Calculated properties

1. NbOsSb in F-43m: r2SCAN computed largest spacing between adjacent energy levels near the Fermi level 0.494 eV, computed energy separation between the highest filled and lowest empty states 0.494 eV
2. CdZn₅S₃Se₃ in Cm: HSE06 computed largest spacing between adjacent energy levels near the Fermi level 2.533 eV, computed energy separation between the highest filled and lowest empty states 2.533 eV
3. W₂MoS₆ in P1: HSE06+D3(BJ) computed largest spacing between adjacent energy levels near the Fermi level 1.528 eV, computed energy separation between the highest filled and lowest empty states 1.528 eV
4. RuAl₂ in I4/mmm, Ge(Al) defect, 1-in-32 replacement: HSE06 (remark: doubtful) computed largest spacing between adjacent energy levels near the Fermi level 0.356 eV, computed energy separation between the highest filled and lowest empty states 0.000 eV; vs measured: undoped RuAl2 (Fddd): band gap 0.3 eV (polycrystal, 95% dense, Arrhenius fit of resistivity above 500 K)
5. wurtzite-stannite CZGeS, Se(S) defect (site 2 of 3), 1-in-16 replacement: DD-RSH-CAM computed largest spacing between adjacent energy levels near the Fermi level 2.256 eV, computed energy separation between the highest filled and lowest empty states 2.256 eV; vs measured: undoped Cu2ZnGeS4 (wurtz-stannite, Pmn21): band gap 2.02 eV (300 K, indirect, average or recommended value)
6. CsRb4I5 in R-3m: HSE06 computed largest spacing between adjacent energy levels near the Fermi level 4.793 eV, computed energy separation between the highest filled and lowest empty states 4.793 eV
7. Na₃Sn₂F₆Cl in R-3c, Pb(Na) defect (site 2 of 2), 1-in-6 replacement: HSE06 computed largest spacing between adjacent energy levels near the Fermi level 2.011 eV, computed energy separation between the highest filled and lowest empty states 0.000 eV; vs measured: undoped Na3Sn2F6Cl (R-3c): band gap 3.88 eV (UV-vis-NIR diffuse reflectance)
8. Cs₃RbCd₂Pb₂ in Pm, neutral Pb(Cd) defect, 32-atom simulation cell: BLYP computed largest spacing between adjacent energy levels near the Fermi level 0.207 eV, computed energy separation between the highest filled and lowest empty states 0.207 eV
9. Sr₃Sc₂O₅Te in P4/mmm, P(O) defect (4-fold site), with 10% phosphorus: HSE06 computed largest spacing between adjacent energy levels near the Fermi level 1.693 eV, computed energy separation between the highest filled and lowest empty states 0.000 eV, total spin magnetic moment of the cell 1 μB, maximum site-projected spin moment 0.445 μB
10. cuprous aluminum chloride in I-4, Ge(Al) defect, 1-in-5 replacement: LDA computed largest spacing between adjacent energy levels near the Fermi level 2.359 eV, computed energy separation between the highest filled and lowest empty states 0.176 eV; vs measured: undoped CuAlCl4 (P-42c): optical gap 4.39 eV (powder, diffuse reflectance)
11. FrRb2Au3 in P4/mmm, neutral Au vacancy (next to 6 Au and 8 Rb), 24-atom cell: HSE06 computed largest spacing between adjacent energy levels near the Fermi level 0.976 eV, computed energy separation between the highest filled and lowest empty states 0.000 eV
12. RuAgF₆ in P-31c, O(F) defect, with 8.33% oxygen: LDA computed largest spacing between adjacent energy levels near the Fermi level 1.649 eV, computed energy separation between the highest filled and lowest empty states 0.032 eV
13. magnesium metavanadate in C2/m, Se(V) defect, 1-in-6 replacement: HSE06 computed largest spacing between adjacent energy levels near the Fermi level 1.564 eV, computed energy separation between the highest filled and lowest empty states 1.467 eV, total spin magnetic moment of the cell 1 μB, maximum site-projected spin moment 0.206 μB
14. LaAgSeTe in P2₁/c, neutral Se(Te) defect, 32-atom simulation cell: GW (G₀W₀@r2SCAN) computed largest spacing between adjacent energy levels near the Fermi level 1.319 eV, computed energy separation between the highest filled and lowest empty states 1.319 eV
15. TeSe₂, Cl(Se) defect in a sheet, 1-in-24 replacement: HSE06 computed largest spacing between adjacent energy levels near the Fermi level 1.115 eV, computed energy separation between the highest filled and lowest empty states 1.006 eV, total spin magnetic moment of the cell 1 μB, maximum site-projected spin moment 0.479 μB
16. Cd₂InAl₃O₈ in Cm, Au(Cd) defect (site 2 of 2), 1-in-4 replacement: HISS computed largest spacing between adjacent energy levels near the Fermi level 2.464 eV, computed energy separation between the highest filled and lowest empty states 2.464 eV, total spin magnetic moment of the cell 1 μB, maximum site-projected spin moment 0.383 μB
17. Ga8NP7 in R3, neutral Ga-on-P antisite (site 3 of 3), 32-atom cell: HISS computed largest spacing between adjacent energy levels near the Fermi level 0.610 eV, computed energy separation between the highest filled and lowest empty states 0.610 eV
18. In₄Ga₂Te₃Se₃ in P3m1: HSE06+D3(BJ) computed largest spacing between adjacent energy levels near the Fermi level 0.962 eV, computed energy separation between the highest filled and lowest empty states 0.962 eV
19. Sr2AlNbO6 in Fm-3m, As substituting for Nb, 1 in 4: HSE06 computed largest spacing between adjacent energy levels near the Fermi level 4.510 eV, computed energy separation between the highest filled and lowest empty states 4.510 eV
20. ordered In₀.₂₅Al₀.₇₅As in I2₁2₁2₁, neutral V(As) defect (next to 4 Al), 32-atom simulation cell: HSE06 computed largest spacing between adjacent energy levels near the Fermi level 0.708 eV, computed energy separation between the highest filled and lowest empty states 0.000 eV
21. NaLiBe₂P₂ in P-3m1: rVV10 computed largest spacing between adjacent energy levels near the Fermi level 1.592 eV, computed energy separation between the highest filled and lowest empty states 1.592 eV
22. Bi₂InSe₄Cl in C2/m, neutral V(Bi) defect, 24-atom simulation cell: HSE06 (remark: doubtful) computed largest spacing between adjacent energy levels near the Fermi level 0.822 eV
23. magnesium germanium diphosphide in I-42d, Se(Mg) defect, 1-in-8 replacement: r2SCAN computed largest spacing between adjacent energy levels near the Fermi level 1.236 eV, computed energy separation between the highest filled and lowest empty states 1.236 eV; vs measured: undoped MgGeP2 (sphalerite, F-43m): band gap 2.0 eV
24. KNbP₂O₈ in C2/c, Ge(P) defect, 1-in-8 replacement: HSE12 computed largest spacing between adjacent energy levels near the Fermi level 3.480 eV, computed energy separation between the highest filled and lowest empty states 3.480 eV, total spin magnetic moment of the cell 1 μB, maximum site-projected spin moment 0.745 μB